First-principles data

[HISS] BeSe (beryllium selenide) (No. 129), -0.5% uniaxial strain along [100]: calculated minimum direct energy gap = 3.914 eV [measured: unstrained BeSe (zincblende, F-43m): smallest direct gap = 5.5 eV (direct gap at zone centre)]
[PBEsol] Mg₃N₂ (trimagnesium dinitride) (No. 194), +3% biaxial strain in the (0001) plane, other dimensions held: calculated minimum direct energy gap = 1.113 eV [measured: unstrained Mg3N2 (anti-bixbyite, Ia-3): band gap = 2.8 eV]
[mTASK] SrSb₂O₄ (No. 12): calculated minimum direct energy gap = 4.631 eV
[HSE06] Mg3ZnSi2O8 (Cm): calculated minimum direct energy gap = 5.804 eV
[HSE06] Pb₆S₂Se₃Te (No. 10): calculated minimum direct energy gap = 0.770 eV
[DD-r2SCANH] TiGeO₄ (No. 14): calculated minimum direct energy gap = 3.436 eV
[HSE06] Cd₂HgZnSe₃S (No. 25), +2.4% biaxial strain in the (001) plane: calculated minimum direct energy gap = 1.171 eV, strain energy = 4.825 meV per atom, mean in-plane stress (negative in compression) = 1.190 GPa
[HSE06] Cd4MgS3Te2 (R3m): calculated minimum direct energy gap = 0.856 eV
[r2SCAN] YLuO₃ (No. 62), +4.5% biaxial strain in the (001) plane: calculated minimum direct energy gap = 4.566 eV
[WC] KScSe₂ (No. 166): calculated minimum direct energy gap = 1.937 eV
[r2SCAN] Ca₂BeN₂ (No. 139): calculated minimum direct energy gap = 1.520 eV
[LDA] Mg₂C₃ (dimagnesium tricarbide) (No. 58), -3.6% biaxial strain in the (001) plane: calculated minimum direct energy gap = 2.873 eV
[HSE06+D3(BJ)] NaCdI₃ (No. 12), on the lattice of AgCdI3: calculated minimum direct energy gap = 3.306 eV
[WC] HfSi₃C₄ (No. 38): calculated minimum direct energy gap = 1.625 eV
[rVV10] CTe₂ (carbon ditelluride) (No. 205), at 3 GPa: calculated minimum direct energy gap = 0.726 eV
[SCAN0] SnSi5 (I-4m2), at 1.5 GPa: calculated minimum direct energy gap = 1.741 eV
[HSE06+D3(BJ)] SrCdAsI (No. 166): calculated minimum direct energy gap = 1.588 eV, directional harmonic mean hole mass ⟨1/m_h*⟩⁻¹ = 0.330 m₀
[CAM-B3LYP] V₂MoO₈ (No. 35), -1% uniaxial strain along [001]: calculated minimum direct energy gap = 5.622 eV
[DD-RSH-CAM] CsHS (cesium bisulfide) (No. 11), +1% biaxial strain in the (010) plane: calculated minimum direct energy gap = 6.013 eV
[evGW0@r2SCAN] tetragonal scheelite bismuth vanadium tetraoxide, -1% uniaxial strain along [001]: calculated minimum direct energy gap = 3.813 eV
[r2SCAN+rVV10] NaLiBe₂Bi₂ (No. 164): calculated minimum direct energy gap = 0.829 eV
[HSE06+D3(BJ)] Tl₂Ga₂Se₃Te (No. 160), +2.4% biaxial strain in the (0001) plane, other dimensions held: calculated minimum direct energy gap = 0.358 eV, strain energy = 9.393 meV per atom, mean in-plane stress (negative in compression) = 2.140 GPa
[optB88-vdW] M'-yttrium orthotantalate, +1% biaxial strain in the (100) plane: calculated minimum direct energy gap = 4.452 eV [measured: unstrained YTaO4 (C2/c): optical gap = 5.0 eV (single crystal, absorption edge from Tauc plots of polarized transmittance)]
[HSE03+SOC] Sn₃HfO₈ (No. 12), on the lattice of Sn3GeO8: calculated minimum direct energy gap = 4.431 eV
[PBEsol] Ag2CuTaTe4 (P-42m), at 1.5 GPa: calculated minimum direct energy gap = 1.571 eV
[B3LYP] Na₃F₂Cl (No. 164): calculated minimum direct energy gap = 5.541 eV
[BEEF-vdW] Cs₂BaCaZnSe₄ (No. 8), +3% biaxial strain in the (010) plane, other dimensions held: calculated minimum direct energy gap = 1.488 eV
[B1WC] InAuI₂ (No. 12): calculated minimum direct energy gap = 1.859 eV
[HSE06] Ga₃AsSb₂ (No. 36): calculated minimum direct energy gap = 0.527 eV
[HSE06] SrSbPO₆ (No. 149), on the lattice of SrSbAsO6: calculated minimum direct energy gap = 4.816 eV
[r2SCAN0] 4H-germanium (No. 194), -0.8% uniaxial strain along [11-20]: calculated minimum direct energy gap = 1.390 eV
[PBEsol] BaMgBiH (No. 156): calculated minimum direct energy gap = 1.579 eV